Computed values

Experiment gives MgNb2O6 (Pbcn) a formation enthalpy of -2576 kJ/mol (powder, DSC heat of reaction of MgO with Nb2O5). At the DFT-PBEsol level, MgNb2O6 (space group P-421m) shows a ΔHf of -2.8 eV per atom.

According to DFT-PBE, PbSnSSe (space group P4/mmm) (remark: without LO-TO splitting) has a maximum zone-center phonon frequency (no LO-TO splitting) of 102 cm⁻¹.

At the PET-OMat-S (machine-learned potential) level, TiTa3Nb2C3 (space group Cm) (under biaxial strain of +1% in the (001) plane) shows a ΔE vs. the undeformed cell of 3.988 meV atom⁻¹ and an average in-plane stress (tensile positive) of 4.507 GPa.

According to DFT-PBEsol, Al5PAs4 (space group R3m) (under biaxial strain of -1% in the (0001) plane) has a V/N of 22 Å^3/atom.

According to DFT-r2SCAN, B3 aluminum antimonide (under biaxial strain of -1.5% in the (001) plane) has a ΔE vs. the undeformed cell of 3.791 meV atom⁻¹ and an average in-plane stress (tensile positive) of -1.401 GPa.

At the DFT-PBE level, Al3P2As (space group Imm2) (under biaxial strain of +1.6% in the (001) plane) shows a V/N of 22 Å^3/atom.

At the MACE-MPA-0 (machine-learned potential) level, HfZrGe2O8 (space group I-4) shows a lowest ω_opt(Γ) (< 0 if imaginary) of 144.6 cm⁻¹.

At the PBE+D3(BJ) level, LaIBr (space group P-6m2) shows a V/N of 36 Å^3/atom.

Measurements on unstrained KAg2PS4 (I-42m) find a = 6.647, c = 8.169 Å (diffraction). At the DFT-PBEsol level, KAg2PS4 (space group I-42m) (under biaxial strain of +3% in the (100) plane) shows a c of 8.526 angstrom, a density ρ of 3.822 g/cm^3, a mean nearest-neighbour distance of 2.307 angstrom, a distance from silver to the closest atom in its first coordination shell of 2.501 angstrom, a maximum distance from Ag to its first-shell neighbors of 2.621 angstrom and a strain component in the direction normal to (100) of -3.139 %.

At the DFT-r2SCAN level, Al2O3 (space group Pnnm) shows an electron band mass of 0.44 mₑ.

At the PET-MAD-S 1.6 (machine-learned potential) level, WMo3S3Se5 (space group Pm) (remark: doubtful: it includes the strain energy of another functional's geometry) shows a ΔHf of -0.8 eV per atom.

According to DFT-PBE, Hf2Zr2CN2 (space group R3m) (under biaxial strain of +1.5% in the (0001) plane) has a V/N of 14 Å^3/atom.

At the DFT-PBEsol level, Au4InP (space group F-43m) shows a density ρ of 13.45 g/cm^3, a mean nearest-neighbour distance of 2.887 angstrom, a cell parameter a of 7.726 angstrom and a mean P-site bond distance (CN = 16) of 3.238 angstrom.

At the DFT-PBE level, CoNiSi4 (space group R-3m) (under biaxial strain of -0.8% in the (11-20) plane) shows an electronic density of states near the Fermi level (within about 0.4 eV) of 0.215 states/eV per atom, a ΔE vs. the undeformed cell of 1.700 meV atom⁻¹ and an average in-plane stress (tensile positive) of -2.587 GPa.

At the DFT-PBEsol level, wurtzite SiGe shows a ΔHf of 0.0 eV per atom.

In experiments on unstrained FeNi (alloy, Fm-3m), the saturation moment per atom is 1.64 μB (magnetic induction). At the DFT-r2SCAN level, L10 FeNi (space group P4/mmm) (-3% uniaxial strain along [110]) shows a net spin moment of 1.8 μB per atom.

Measurements on unstrained Pr2CuO4 (I4/mmm) find a volume of 13.69 Å³/atom (diffraction). At the DFT-PBE level, T′-praseodymium cuprate (under biaxial strain of +0.8% in the (001) plane) shows a V/N of 14 Å^3/atom.

According to DFT-PBEsol, a two-dimensional structure of MoZrS4 has an electron work function of 5.9 eV.

At the WC level, GeTeS4 (space group Cmmm) shows an electronic density of states near the Fermi level (within about 0.2 eV) of 0.336 states/eV per atom.

According to DFT-PBEsol, WMo6C7 (space group P-6m2) (under biaxial strain of -0.8% in the (11-20) plane) has an electronic density of states near the Fermi level (within about 0.4 eV) of 0.213 states/eV per atom, a ΔE vs. the undeformed cell of 3.420 meV atom⁻¹ and an average in-plane stress (tensile positive) of -6.739 GPa.

As measured, unstrained RuAl (Pm-3m) has a = 2.992 Å (quoted from Fleischer et al.). As measured, unstrained RuAl (B2, Pm-3m) has a density of 7.95 g/cm³. According to DFT-PBEsol, B2 ruthenium aluminide (under biaxial strain of +1% in the (111) plane) has a cell parameter a of 2.990 angstrom, a density ρ of 7.960 g/cm^3, a mean nearest-neighbour distance of 2.561 angstrom, a distance from ruthenium to the closest atom in its first coordination shell of 2.561 angstrom, a maximum distance from Ru to its first-shell neighbors of 2.598 angstrom and a strain component in the direction normal to (111) of -0.608 %.

According to DFT-r2SCAN, TaNbC2 (space group P-6) (pressure: 5 GPa) has a computed VBM–CBM gap of 0.0 eV.

According to PET-MAD-S 1.6 (machine-learned potential), ScInN2 (space group C2/m) (under biaxial strain of -1.5% in the (001) plane) has a lowest ω_opt(Γ) (< 0 if imaginary) of 140.3 cm⁻¹.

At the DFT-PBE level, Rb4ZrPtBr12 (space group P-3m1) shows a V/N of 38 Å^3/atom.

At the HSE06@PBE level, YLuAl2O6 (space group P-3m1) (+0.8% biaxial strain in the (0001) plane) shows a computed smallest direct gap of 5.628 eV.

At the LAK level, Bi2AuAlSe5 (space group P3m1) (on the lattice of Y2AuAlSe5) (remark: doubtful) shows an electronic density of states near the Fermi level (within about 0.2 eV) of 0.080 states/eV per atom.

According to DFT-PBE, Sc4IrCuAl2 (space group R-3m) (under biaxial strain of -0.5% in the (0001) plane) has a cell parameter a of 4.666 angstrom, a c of 23.01 angstrom, a density ρ of 5.621 g/cm^3, a mean nearest-neighbour distance of 2.853 angstrom, a distance from scandium to the closest atom in its first coordination shell of 2.849 angstrom and a maximum distance from Sc to its first-shell neighbors of 2.887 angstrom.

At the DFT-PBEsol level, InGaPAs (space group P3m1) (-3% uniaxial strain along [0001]) shows a ΔE vs. the undeformed cell of 9.121 meV atom⁻¹ and a σ_uniaxial (tensile > 0) of -3.985 GPa.

At the MACE-MPA-0 (machine-learned potential) level, Hf3SiO8 (space group C2/m) (under biaxial strain of -1% in the (010) plane) shows a ΔE vs. the undeformed cell of 2.454 meV atom⁻¹ and an average in-plane stress (tensile positive) of -3.507 GPa.

According to PET-OMAD-S (machine-learned potential), In4GaAlSb6 (space group P3m1) has a bulk modulus B0 of 44 GPa.

In the lab, MgSiO3 (P21/c) shows a volume of 10.45 Å³/atom (diffraction). At the rigid-ion Morse (force field) level, clinoenstatite (magnesium metasilicate) shows a V/N of 11 Å^3/atom.

According to PET-MAD-S 1.6 (machine-learned potential), ScGa5N6 (space group P3m1) has a ΔHf of -0.8 eV per atom.